Experiment gives MgF2 (P42/mnm) a shear modulus of 54.6 GPa (rutile, single crystal, 293 K, Hill average from single-crystal constants, ultrasonic pulse), a Young's modulus of 139 GPa, a C11 of 138 GPa (single crystal), a C12 of 90.03 GPa (single crystal, 300 K) and a C13 of 61.5 GPa (tetragonal, single crystal, 298 K). With DFT-PBEsol, we obtain for rutile magnesium difluoride a polycrystalline shear modulus in the Voigt-Reuss-Hill approximation of 51.97 GPa, a Hill Young's modulus EH of 133.2 GPa, a C11 of 137.3 GPa, a C12 of 91.66 GPa and a C13 of 64.42 GPa.
With DFT-PBEsol, we obtain for ZrSiC₂ (P3m1) a polycrystalline shear modulus in the Voigt-Reuss-Hill approximation of 52.07 GPa, a Hill Young's modulus EH of 141.3 GPa, a C11 of 270.4 GPa, a C12 of 93.74 GPa and a C13 of 132.0 GPa.
With PET-OMat-S (machine-learned potential), we obtain for ordered Si₀.₅Ge₀.₅ (P3̄m1) (+2% (0001) biaxial strain) an atomic volume of 22.7 Å³ per atom.
Calculations on CdAs2 (I4122) (-2.4% biaxial strain in the (001) plane) with RPBE yield a strain energy of 6.265 meV atom⁻¹ and an average in-plane stress (tensile positive) of -1.204 GPa.
Calculations on double perovskite Ba2MgWO6 (Fm-3m) with DFT-PBEsol yield a calculated smallest direct gap of 2.954 eV.
Calculations on omega-titanium (at p = 12 GPa) with LAK (remark: doubtful: the average over energy may be far from the value at the Fermi level itself, and can even change the other way) yield a DOS near EF (about ±0.2 eV) of 0.656 states/eV per atom.
With DFT (LDA), we obtain for HfSiC₂ (P4̄m2) (uniaxial strain ∥ [100]: -1%) a calculated energy band gap of 0.00 eV.
With DFT-PBEsol, we obtain for HfZr2CN2 (P-3m1) a mass per unit volume of 9.240 g/cm^3, an average nearest-neighbour interatomic distance of 2.262 Å, a lattice parameter a of 3.241 Å, a c-axis length of 7.921 Å and a ⟨d⟩ from the Zr site to its 6 NNs of 2.315 Å.
Calculations on Zn₂CdSSe₂ (I4̄m2) with PET-OMAD-S (machine-learned potential) yield a polycrystalline shear modulus in the Voigt-Reuss-Hill approximation of 24.17 GPa, a Hill Young's modulus EH of 64.21 GPa, a C11 of 101.3 GPa, a C12 of 31.55 GPa, a C13 of 52.48 GPa and a C33 of 85.67 GPa.
With PW91, we obtain for hexagonal close-packed elemental magnesium a DOS near EF (about ±0.4 eV) of 0.398 states/eV per atom, a direction-averaged Drude plasma frequency of 7.742 eV, a ħω_p,ab of 7.506 eV, a ħω_p,c of 8.195 eV, a (ρλ)_avg over directions of 9.496 10⁻¹⁶ Ω m² and an in-plane ρλ product of 9.868 10⁻¹⁶ Ω m².
With PET-OMAD-S+D3(BJ) (machine-learned potential), we obtain for Mg₂BaSb₂ (P3̄m1) a lattice thermal conductivity (κxx + κyy + κzz)/3 at 300 K of 6.602 W m⁻¹ K⁻¹, an in-plane (⊥ c) lattice thermal conductivity at 300 K of 6.388 W m⁻¹ K⁻¹, a lattice contribution to the c-axis thermal conductivity at 300 K of 7.029 W m⁻¹ K⁻¹ and a κl,avg (300 K, no isotope scattering) of 6.714 W m⁻¹ K⁻¹.
With DFT-PBEsol, we obtain for VNb₂N₃ (P6̄m2) a lattice parameter a of 2.873 Å, a c-axis length of 8.340 Å, a mass per unit volume of 7.763 g/cm^3 and an average nearest-neighbour interatomic distance of 2.148 Å.
With DFT-PBEsol, we obtain for ordered Mg₀.₅Zn₀.₅O (P3m1) (-1% (0001) biaxial strain) a lattice parameter a of 3.233 Å, a c-axis length of 5.182 Å, a mass per unit volume of 4.309 g/cm^3, an average nearest-neighbour interatomic distance of 1.964 Å, a min. Zn–1NN distance of 1.973 Å and a longest Zn bond length in the first coordination shell of 1.974 Å.
With DFT-PBEsol, we obtain for MoWNb (I4mm) an atomic volume of 16.1 Å³ per atom.
With DFT (LDA), we obtain for GaAl2N3 (I4/mmm) a mh* (harmonic average over directions) of 0.732 m_e.
Calculations on K4HgP2 (R-3m) with PET-OMAD-S (machine-learned potential) yield a C44 of 5.15 GPa, a ν (Hill average) of 0.303, an aggregate compressional wave velocity VP of 3.133 km/s, an isotropic aggregate VS of 1.666 km/s and a ΘD (elastic) of 169.9 K.